Calculated properties

| formula | symmetry | case | method | remark | result | experiment |
|---|---|---|---|---|---|---|
| tetragonal PbTiO3 | P4mm | +1.5% uniaxial strain along [110] | MACE-MPA-0 (machine-learned potential) | - | V/N 14.5 Å^3/atom | unstrained PbTiO3 (P4mm): volume = 12.62 Å³/atom (298 K, diffraction) |
| hexagonal ordered In<sub>0.25</sub>Al<sub>0.75</sub> | P-6m2, No. 187 | - | WC | - | V/N 18.9 Å^3/atom | - |
| monoclinic Sc<sub>2</sub>GeSiO<sub>7</sub> | Cm, No. 8 | at 4 GPa | rigid-ion Morse (force field) | - | V/N 11.8 Å^3/atom | - |
| zinc-blende indium phosphide | - | -2% biaxial strain in the (001) plane | GW (G0W0 from PBE) | - | calculated VBM–CBM gap 0.94 eV | unstrained InP (cubic (-43m), F-43m): band gap = 1.35 eV |
| Sr2TiNbO6 | P4/mmm | - | r2SCAN | without LO-TO splitting | ω<sub>max</sub>(Γ) 740 cm⁻¹ | - |
| rhombohedral ordered PbZr<sub>0.5</sub>Ti<sub>0.5</sub>O<sub>3</sub> | R3m, No. 160 | - | r²SCAN+rVV10 | - | calculated VBM–CBM gap 2.96 eV | - |
| orthorhombic BiMnCaBr | Pmm2, No. 25 | - | MACE-MPA-0 (machine-learned potential) | not the ground state; doubtful: it relaxed to a cell whose proportions differ from the given one's by over 8% | K<sub>0</sub> 31 GPa | - |
| monoclinic Sn<sub>2</sub>HgAu<sub>9</sub> | C2, No. 5 | +3% biaxial strain in the (001) plane | PBEsol | - | average DOS within approximately ±0.4 eV of the Fermi level 0.302 states/eV per atom | - |
| monoclinic ordered Ga<sub>1.5</sub>Al<sub>0.5</sub>O<sub>3</sub> | Cm, No. 8 | +1.6% uniaxial strain along [010] | PBE | - | V/N 10.7 Å^3/atom | - |
| YN | P63/mmc | started as P63/mmc | PBE | - | polycrystalline shear modulus in the Voigt-Reuss-Hill approximation 52.03 GPa; isotropic Young's modulus in the Voigt–Reuss–Hill (VRH) scheme 137.7 GPa; E − E<sub>rocksalt</sub> 88.04 meV atom⁻¹; ν<sub>H</sub> 0.323 | - |
| monoclinic NiRu<sub>3</sub>GeSi<sub>3</sub> | Pm, No. 6 | on the lattice of Pt3NiGeSi3 | r2SCAN | - | avg. NN distance r<sub>NN</sub> 2.429 Å; average distance from the Ru site to its 10 nearest neighbors 2.655 Å | - |
| tetragonal Pd<sub>3</sub>Pt<sub>3</sub>La<sub>2</sub> | P-4m2, No. 115 | +1% biaxial strain in the (100) plane | PBEsol | - | elastic strain energy 2.028 meV atom⁻¹; ⟨σ<sub>∥</sub>⟩ (tension positive) 1.690 GPa | - |
| trigonal ordered Hg<sub>0.5</sub>Zn<sub>0.5</sub>S<sub>0.875</sub>Se<sub>0.125</sub> | P3m1, No. 156 | -1.5% uniaxial strain along [0001] | PET-OMat-S (machine-learned potential) | - | V/N 23.8 Å^3/atom | - |
| W2Mo2Se3Te5 | P3m1 | - | LDA | doubtful: it includes the strain energy of another functional's geometry | heat of formation -0.34 eV/atom | - |
| olivine-type magnesium thioaluminate | - | +2.25% biaxial strain in the (010) plane | HSE06@PBE | - | calculated VBM–CBM gap 3.85 eV | unstrained MgAl2S4 (Pnma): band gap = 4.14 eV (single crystal, 300 K, optical energy gap) |
| tetragonal Fe<sub>3</sub>Mn | P4/mmm, No. 123 | - | PET-OMat-S (machine-learned potential) | - | relative total energy (P2/m phase taken as zero) -11.60 meV atom⁻¹ | - |
| orthorhombic Ni<sub>10</sub>GdSi<sub>2</sub> | Immm, No. 71 | - | PBE+U | - | net magnetic moment μ 0.52 μ_B/atom | - |
| trigonal Al<sub>2</sub>GaAs<sub>3</sub> | P3m1, No. 156 | - | PBE | - | K<sub>0</sub> 65 GPa | - |
| trigonal ordered W<sub>0.125</sub>Mo<sub>0.875</sub>N | P3m1, No. 156 | +1% biaxial strain in the (0001) plane | r2SCAN | - | V/N 10.2 Å^3/atom | - |
| orthorhombic SnPbSSe | Pmm2, No. 25 | - | PET-OMat-S (machine-learned potential) | - | heat of formation -0.48 eV/atom | - |
| trigonal AlBP<sub>2</sub> | P-3m1, No. 164 | at 1.5 GPa | LDA | - | average DOS within approximately ±0.2 eV of the Fermi level 0.292 states/eV per atom | - |
| tetragonal ordered Rb<sub>0.5</sub>K<sub>0.5</sub>Br<sub>0.5</sub>I<sub>0.5</sub> | P4/mmm, No. 123 | +1.2% biaxial strain in the (001) plane | PBE | without LO-TO splitting | ω<sub>max</sub>(Γ) 95 cm⁻¹ | - |
| tetragonal SnRuSr<sub>2</sub>O<sub>6</sub> | I4/m, No. 87 | - | PBE | not the ground state | heat of formation -1.96 eV/atom | - |
| Re4S3Se4Te | Cm | - | PBE+D3(BJ) | - | average DOS within approximately ±0.4 eV of the Fermi level 0.304 states/eV per atom | - |
| trigonal vanadium disulfide | P-3m1, No. 164 | - | LDA | - | DOS at the Fermi level 0.678 states/eV per atom; avg. Fermi velocity v<sub>F</sub> 3.581 10⁵ m/s | - |
| hexagonal indium nitride | P6<sub>3</sub>/mmc, No. 194 | - | GFN1-xTB (tight binding) | - | K<sub>0</sub> 104 GPa | InN (wurtzite, P63mc): bulk modulus = 125 GPa (X-ray diffraction) |
| hexagonal zirconium nitride | P6<sub>3</sub>/mmc, No. 194 | +3% biaxial strain in the (0001) plane, other dimensions held | PBE | - | average DOS within approximately ±0.2 eV of the Fermi level 0.260 states/eV per atom | - |
| tetragonal AlFeLa<sub>2</sub>O<sub>6</sub> | P4/mmm, No. 123 | at 1.5 GPa | RPBE | doubtful | net magnetic moment μ 0.27 μ_B/atom | - |
| rhombohedral AlBiTiScO<sub>6</sub> | R3, No. 146 | +0.8% biaxial strain in the (0001) plane | PBEsol | - | out-of-plane strain normal to (0001) -0.754 % | - |
| monoclinic ordered Al<sub>0.5</sub>Ga<sub>0.5</sub>As | Cm, No. 8 | Cm order with 56% unlike pairs | PET-OMat-S (machine-learned potential) | - | energy relative to the Cm ordering with 44% unlike pairs 0.309 meV atom⁻¹ | - |
| orthorhombic barium zinc oxysulfide | Cmcm, No. 63 | +2.4% biaxial strain in the (100) plane | CHGNet 0.3.0 (machine-learned potential) | - | elastic strain energy 4.783 meV atom⁻¹; ⟨σ<sub>∥</sub>⟩ (tension positive) 1.530 GPa | - |
| 18R-ZnS | R3m | +0.5% biaxial strain in the (0001) plane | PET-MAD-S 1.6 (machine-learned potential) | - | elastic strain energy 0.442 meV atom⁻¹; ⟨σ<sub>∥</sub>⟩ (tension positive) 0.736 GPa | - |